Computed values

Sr2Rh4GeAs3 (space group P-4m2) was studied in DFT (r2SCAN), where its ΔEf equals -0.82 eV/atom.

Within r²SCAN+U, Fe9O10 (space group No. 2) is found to have a Fe 3d orbital occupancy per atom of 6.1, a centre of gravity of the occupied Fe 3d states with respect to the top of the valence band of -4.32 eV, an O 2p orbital occupancy per atom of 5.2 and a centre of gravity of the occupied O 2p states with respect to the top of the valence band of -4.38 eV.

Within DFT (r2SCAN), Ba2CdO6Pu (space group No. 14) is found to have a calculated bandgap of 0.89 eV.

GaSe8TiV3 (space group No. 160) was studied in DFT (r2SCAN), where its K0 equals 61 GPa.

B3Li2O13Yb5 (space group No. 11) was studied in DFT (r2SCAN), where its volume equals 11.6 Å³/atom. When B3Li2O13Yb5 (P21/m) is measured, the volume is 11.65 Å³/atom (diffraction).

La3RhSn3 (space group No. 12) was studied in DFT (r2SCAN), where its net magnetic moment μ equals 0.00 μB per atom.

Within DFT (r2SCAN), ScRhGa5 (space group P4/mmm) is found to have a nearest-neighbour bond length d(Rh–Ga) of 2.51 Å, a closest Ga–Ga contact distance of 2.73 Å and a nearest-neighbour bond length d(Sc–Ga) of 2.87 Å.

Within DFT (r2SCAN), FeRh2Zn (space group P4/mmm) is found to have a ΔEf of -0.35 eV/atom.

C11H8Br3O7Re (space group No. 2) was studied in r²SCAN+rVV10, where its density of states effective mass for electrons equals 12 m_0, its effective density of states at the conduction band edge at 300 K equals 1.1e+21 per cm³, its energy separation to the next conduction band equals 0.03 eV, its mh* equals 4.6 m_0, its mh* (DOS) equals 4.6 m_0 and its valence-band effective DOS at 300 K equals 2.5e+20 per cm³.

Within r²SCAN+rVV10, As3GeTe3Y8 (space group No. 166) is found to have an average interband contribution to Im(ε) in the 800–2500 nm range of 10.

CsO8PtS2 (space group No. 2) was studied in DFT (r2SCAN), where its ΔE_hull equals 4 meV atom⁻¹, its cohesion energy equals 4.27 eV/atom, its volumetric mass density equals 4.50 g cm⁻³ and its ΔEf with SOC equals -1.351 eV/atom.

BaCa3Pt (space group Pmn21) was studied in r²SCAN+rVV10, where its N_5d(EF) of Ba in states/(eV·Ba atom) equals 1.05, its N_3d(EF) of Ca in states/(eV·Ca atom) equals 0.35 and its N_5d(EF) of Pt in states/(eV·Pt atom) equals 0.044.

Within DFT (r2SCAN), Y2PdSn6 (space group Cmmm) is found to have an ε2^inter(0.5 eV) of 75, an ε2^inter(0.75 eV) of 49, an ε2^inter(1 eV) of 32, an ε2^inter(1.25 eV) of 32, an ε2^inter(1.5 eV) of 34 and an ε2^inter(2 eV) of 21.

EuHfO8P2 (space group No. 12) was studied in DFT (r2SCAN), where its magnitude of e²qQ/h at the Hf site equals 1583 MHz, its frequency of the uppermost Hf NQR line equals 335 MHz, its principal EFG component Vzz at the P site equals -3.19 ×10²¹ V/m² and its EFG asymmetry (P) equals 0.01.

AmOPZn (space group No. 166) was studied in DFT (r2SCAN), where its unscreened intraband plasma energy equals 1.09 eV, its smallest principal Drude plasma energy ħω_p equals 0.87 eV, its lowest plasmon excitation energy equals 15.60 eV, its solar absorptance of an opaque sample equals 72 %, its visible light transmittance of a 10 nm film equals 70 % and its width of the hyperbolic region equals 0.00 eV.

Within r²SCAN+U, CuF6Np (space group No. 2) is found to have a Cu 3d orbital occupancy per atom of 9.1, a centre of gravity of the occupied Cu 3d states with respect to the top of the valence band of -2.18 eV, a Np 6d orbital occupancy per atom of 1.1, a centre of gravity of the occupied Np 6d states with respect to the top of the valence band of -4.93 eV, a Np 5f orbital occupancy per atom of 3.6 and a centre of gravity of the occupied Np 5f states with respect to the top of the valence band of -1.22 eV.